- ordered PbSe0.5Te0.5 (space group Pm), As at the Te position (As_Te) (site 3 of 3), substituted fraction x = 1/6: r2SCAN+rVV10 calculated largest energy gap near the Fermi level 0.338 eV, calculated E_gap (HOMO-LUMO) 0.000 eV [measured: undoped PbSe0.5Te0.5 (alloy, Fm-3m): band gap = 0.3 eV (300 K, optical gap)]
- CuInAl4O8 (space group F-43m), neutral Cu antisite on the Al site (Cu_Al), periodic cell with 56 atoms: r2SCAN+D3(BJ) calculated largest energy gap near the Fermi level 0.564 eV, calculated E_gap (HOMO-LUMO) 0.060 eV